Simulation summary

AgGaTe₂ (P4̄m2, #115) by HSE06 with spin-orbit coupling -> excess of the least direct gap over the band gap by HSE06 with spin-orbit coupling 0.00 eV, narrowing of HSE06's band gap by spin-orbit coupling 0.25 eV
NaLaTcO₄ (Aem2, #39) by r²SCAN -> energy of formation -2.47 eV/atom
PtAs₂ (Pa3̄, #205) by HSE -> calculated least direct gap 1.47 eV
Li₃Hg₂Re₃O₁₂ (I4̄m2, #119) by HSE -> calculated band gap 3.79 eV
CsAg2In2Sn2 (R-3m) by r²SCAN -> density 6.48 g/cm³, cohesive energy 2.62 eV/atom, states at Fermi level 0.26 per eV per atom
Mn₂O(AsO₄) (C2/c, #15) by r2SCAN+U -> density 4.43 g/cm³, energy above competing phases 34 meV/atom
MnIrBeSi (F-43m) by r²SCAN -> density 9.54 g/cm³, cohesive energy 4.97 eV/atom, states at Fermi level 0.176 per eV per atom
YPd₂Si₂ (P4/nmm, #129) by r²SCAN -> volume 17.1 Å³/atom
K₂CoFeTe₃ (Cm, #8) by HSE -> calculated band gap 0.73 eV
ZnTlP (P213) by r²SCAN -> density 7.18 g/cm³, energy above competing phases 66 meV/atom, cohesive energy 2.45 eV/atom
Li2FeGeO4 (I212121) by r2SCAN+U -> net moment 0.00 μB/atom
BC₃ (R3̄m, #166) by rev-vdW-DF2 -> density 1.93 g/cm³, states at Fermi level 0.06 per eV per atom
HfBe₂ (P6/mmm, #191), spin-unpolarized by r²SCAN -> shear modulus 111 GPa, Young's modulus 259 GPa
KMo₃Se₃ (P6₃/m, #176) by HSE -> net moment 0.00 μB/atom
Np₃Os₄Pt₅ (R3m, #160) by GGA-PBE -> volume 18.1 Å³/atom
La4Ge3 (I-43d) by GGA-PBE -> net moment 0.00 μB/atom
brannerite-type CuV2O6 (C2/m) by r2SCAN+U+rVV10 -> largest atomic moment 0.66 μB, magnetisation 0.00 T, lead of parallel spins over the best other order -8 meV per magnetic atom; vs expt.: CuV2O6 (triclinic, P-1): ordered moment = 0.7 μB (for Cu, 0 K, powder neutron diffraction with NMR extrapolation)
FeZn (P4/mmm, #123) by GGA-PBE -> net moment 1.17 μB/atom
CaSe₇O₁₅ (Pm, #6) by r2SCAN+rVV10 -> volume 14.3 Å³/atom
rock-salt MgSe (Fm-3m) by HSEsol -> net moment 0.00 μB/atom
FeGaS₃ (Cm, #8) by r2SCAN+rVV10 -> density 3.47 g/cm³, energy above competing phases 72 meV/atom, cohesive energy 4.05 eV/atom
Zr₅ZnSn₃ (P6₃/mcm, #193) by r²SCAN -> volume 21.3 Å³/atom
BaMgAsH (P4/nmm, #129) by r²SCAN -> net moment 0.00 μB/atom
LuPaO₄ (I4₁/amd, #141) by r²SCAN -> volume 12.6 Å³/atom